Calculated properties

KCd4Sb3 in P4/mmm, no. 123
functional: MS0
theoretical band gap: 0.00 eV

ZrSi2 in P6422
functional: HISS+SOC
theoretical band gap: 0.00 eV
expt.: ZrSi2 (phase not stated): band gap 0 eV (metallic, no gap)

Na2SnGeBr6 in R3, no. 146
functional: PBEsol
theoretical band gap: 1.68 eV

Ti2Mo2Se5Te3 in P3m1, no. 156, +1% biaxial strain in the (0001) plane
functional: vdW-DF3-opt1
theoretical band gap: 0.00 eV

CsOsF6 in R-3, no. 148, -3% uniaxial strain along [1-100]
functional: vdW-DF-cx
theoretical band gap: 1.22 eV

Cs2AuCdI in P4/nmm, no. 129, at 2 GPa
functional: HSEsol+SOC
theoretical band gap: 0.00 eV

MoCu2 in C2/c, no. 15
functional: PBEsol
theoretical band gap: 0.00 eV

rhombohedral LaAlO3, -0.8% uniaxial strain along [0001]
functional: HISS
theoretical band gap: 6.13 eV
expt.: unstrained LaAlO3 (R-3c): band gap 5.6 eV (single crystal, optical measurement)

Mg2Be2SSe3 in P3m1
functional: PBEsol
theoretical band gap: 2.75 eV

ordered GaAs0.2Sb0.8 in R3m, no. 160
functional: r2SCAN
theoretical band gap: 0.00 eV
expt.: GaAs0.2Sb0.8 (alloy, F-43m): band gap 0.68 eV (polycrystal, 300 K, optical)

MgZrN2 in R-3m
functional: HSE06
theoretical band gap: 2.04 eV

W4SiC2P in P-6m2, no. 187
functional: HISS+SOC
theoretical band gap: 0.00 eV

Cr4Ru in I4/m, no. 87, +2% biaxial strain in the (001) plane, other dimensions held
functional: revTPSS
theoretical band gap: 0.00 eV

Ba2SbBr in P4/mmm, on the lattice of Sr2SbBr
functional: PBEsol
theoretical band gap: 0.00 eV

AuHg2AlS4 in I-42m, on the lattice of AgHg2AlS4
functional: HSE06
theoretical band gap: 0.93 eV

RbSbO2 in C2/c, no. 15
functional: HSE06
theoretical band gap: 3.20 eV

SrRh2Ge2 in I4/mmm
functional: r2SCAN
theoretical band gap: 0.00 eV

ordered Si0.5Ge0.25Sn0.25 in R3m, no. 160, +1.6% biaxial strain in the (0001) plane
functional: HSE06
theoretical band gap: 0.39 eV

Cs2BaPtO4 in I-4m2
functional: PBEsol
theoretical band gap: 0.00 eV

NiCu4 in I4/m, no. 87, +1.2% biaxial strain in the (001) plane
functional: PBEsol
theoretical band gap: 0.00 eV
expt.: unstrained Cu0.8Ni0.2 (alloy): band gap 0 eV (metallic, no gap)

Hg3Zn3S5Se in P3m1, no. 156
functional: HSE06
theoretical band gap: 1.33 eV

In2HfN2 in R-3m, no. 166
functional: rVV10
theoretical band gap: 0.28 eV

WMo2 in P-1, no. 2, -1.5% biaxial strain in the (010) plane
functional: HISS
theoretical band gap: 0.00 eV

CaAuZn2Sn in I4mm, no. 107
functional: HSE06
theoretical band gap: 0.00 eV

TaAl in P21/m
functional: LDA
theoretical band gap: 0.00 eV
expt.: TaAl (phase not stated): band gap 0 eV (metallic, no gap)

perovskite Ti3AlC, +2.4% biaxial strain in the (001) plane
functional: HSE03
theoretical band gap: 0.00 eV

Na2PbGeCl6 in R3
functional: HSE06
theoretical band gap: 4.57 eV

In3AlP3Sb in Cm, no. 8
functional: PBEsol
remark: doubtful: the gap is so narrow that the bands may be crossed or inverted
theoretical band gap: 0.07 eV

CuBi2MnO6 in C2/m, no. 12
functional: PBEsol+SOC
remark: not the ground state
theoretical band gap: 0.00 eV

NbW in P4/nmm, no. 129
functional: HSE06
theoretical band gap: 0.00 eV

ordered Sn0.5Si2.5C in Amm2, no. 38
functional: mBEEF
theoretical band gap: 0.00 eV

Sn5SSe3Te in R3m, no. 160, on the lattice of Pb5SSe3Te
functional: HSE06
theoretical band gap: 0.32 eV